Computed values

Compound	Space group	Case	lab value	Functional	Remark	Result
CrTiNbN3	P3m1	-	-	SevenNet-0 (machine-learned potential)	-	cell volume per atom 10 A^3/atom
Lu2Se3	R-3	on the lattice of Sc2Se3	-	GGA-PBEsol	-	conduction-band effective mass 0.41 mₑ
Hf-Ta-Fe compound HfTa2Fe3	P4/mmm	-	-	HSE	doubtful	cell volume per atom 16 A^3/atom
NbRbCs2OF5	I4mm	biaxially strained by +2% in the (100) plane	-	SevenNet-0 (machine-learned potential)	-	strain energy per atom 1.684 meV per atom; direction-averaged in-plane stress σ_ip (positive for tension) 0.601 GPa
CoPdAu2Sn4	C2/m	-	-	r²SCAN	-	a 12.97 Å; lattice constant b 4.159 Å; c lattice constant 7.237 Å; mass density 10.56 g/cm³; average nearest-neighbor distance 2.647 Å; lattice angle β of the conventional cell 123.6 deg
palladium platinum germanide (Pd2Pt4Ge3)	Amm2	ε = +2% along [010], all other strain components zero	-	LDA	-	density of states N(E) averaged over approximately E_F ± 0.2 eV 0.243 states/eV per atom
PuCo3	R-3m	+1.5% biaxial strain in the (0001) plane	-	WC	doubtful	total magnetic moment per atom 0.4 μB/atom
CuLa3SiS7	P6_3	-	-	HSE	-	formation energy per atom -1.9 eV atom⁻¹
Mn-V-Rh compound MnVRh10	Imm2	-	-	GGA-PBEsol	not the ground state	formation energy per atom -0.1 eV atom⁻¹
TaRhAuZn	I-4m2	-	-	PET-OMat-S (machine-learned potential)	without LO-TO splitting	highest phonon wavenumber at q = 0 (without LO–TO splitting) 176 1/cm
NaSrRhF6	P312	+0.8% biaxial strain in the (0001) plane	-	HSE	-	cell volume per atom 15 A^3/atom
MnGe	P213	-1% biaxial strain in the (111) plane	MnGe (P213): ordered moment 1.81 μB (for Mn, in a model of a helix of constant moment, at 1.8 K, by neutron diffraction, on a powder)	r²SCAN	-	density of states N(E) averaged over approximately E_F ± 0.2 eV 0.476 states/eV per atom; spin polarisation in the vicinity of the Fermi level -14.11 %; highest spin magnetic moment among all atomic sites 2.820 μB
ScMnSnN	P-6m2	-	-	MACE-MPA-0 (machine-learned potential)	-	G_VRH 41.12 GPa; Young's modulus E in the Hill approximation 104.6 GPa; stiffness matrix element C11 153.5 GPa; stiffness matrix element C12 83.41 GPa; stiffness matrix element C13 27.26 GPa; stiffness matrix element C33 122.8 GPa
cesium beryllium arsenide (CsBe4As3)	P4/mmm	ε = +3% along [001], all other strain components zero	-	GGA-PBEsol	-	conduction-band effective mass 0.37 mₑ
Rh2CuAl	P2/m	-	-	GGA-PBEsol	-	density of states N(E) averaged over approximately E_F ± 0.2 eV 0.607 states/eV per atom
HfBi	P213	-	-	HSE	-	lowest ω_opt(Γ) (< 0 if imaginary) 73.55 1/cm
NaBiHf2O6	C2/m	on the lattice of NaBiTi2O6	-	ωB97X	-	computed lowest direct band-gap energy E_dir 8.488 eV
LaRuIrAsP	C2221	-	-	r²SCAN	-	cell volume per atom 19 A^3/atom
C16H48Ge4In2P2	P-1	-	-	rVV10	doubtful	directionally averaged hole effective mass (harmonic mean) 5.707 mₑ
FeB-type titanium monosilicide	-	under +2.25% shear between [001] and [010]	-	WC	-	density of states N(E) averaged over approximately E_F ± 0.2 eV 0.313 states/eV per atom
C4H10S	P1	-	-	rVV10	-	a 4.945 Å; lattice constant b 5.625 Å; c lattice constant 9.718 Å; mass density 1.111 g/cm³; average nearest-neighbor distance 1.134 Å
Rh-Ag compound Rh7Ag	Fm-3m	biaxially strained by +2.4% in the (001) plane	-	GFN1-xTB (tight binding)	-	strain energy per atom 11.88 meV per atom; direction-averaged in-plane stress σ_ip (positive for tension) 4.657 GPa
Ti-Cu-Ga compound TiCuGa2	Cmcm	-	-	HSE12	-	cell volume per atom 15 A^3/atom
GdInSe2	R-3m	-	-	MACE-MPA-0 (machine-learned potential)	-	formation energy per atom -1.3 eV atom⁻¹
calcium lanthanum tantalum oxide (Ca2LaTaO6)	R-3	-	-	SevenNet-l3i5 (machine-learned potential)	-	stiffness matrix element C44 55.09 GPa; Poisson's ratio ν_H in the Hill approximation 0.291; longitudinal acoustic velocity (polycrystalline average) 5.945 km/s; isotropic aggregate V_S 3.228 km/s; Θ_D (elastic) 436.8 K
MnCrSb2O8	Cmmm	-	-	LDA	-	total magnetic moment per atom 0.6 μB/atom
MgLa2CoO6	R-3	+1.6% uniaxial strain along [0001]	-	SOGGA11	-	density of states N(E) averaged over approximately E_F ± 0.2 eV 0.596 states/eV per atom; spin polarisation in the vicinity of the Fermi level -99.81 %; highest spin magnetic moment among all atomic sites 0.749 μB; strain energy per atom 1.461 meV per atom; uniaxial stress (tension positive) 3.102 GPa
Rb2I3BrF2	Cmcm	Amm2 ordering, 50% unlike pairs	-	SOGGA	-	directionally averaged hole effective mass (harmonic mean) 1.345 mₑ
Cr3Si-type triniobium aluminide	-	-	a = 5.19 Å (powder), density 7.2 g/cm³	r²SCAN	-	a 5.184 Å; mass density 7.286 g/cm³; average nearest-neighbor distance 2.669 Å; shortest center-to-vertex distance in the Al coordination polyhedron 2.898 Å; maximum first-shell bond length around aluminum 2.898 Å
ScCuSeTe	R3m	-1.5% uniaxial deformation along [11-20]	-	GGA-PBEsol	-	strain energy per atom 0.737 meV per atom; uniaxial stress (tension positive) -0.586 GPa
Mg6Ba2Si2Ge	Ima2	-	-	r²SCAN	-	mass density 3.190 g/cm³; average nearest-neighbor distance 2.872 Å; a 9.219 Å; lattice constant b 14.66 Å; c lattice constant 8.461 Å
TiPtGeSi	P4mm	-	-	HSE	-	cell volume per atom 15 A^3/atom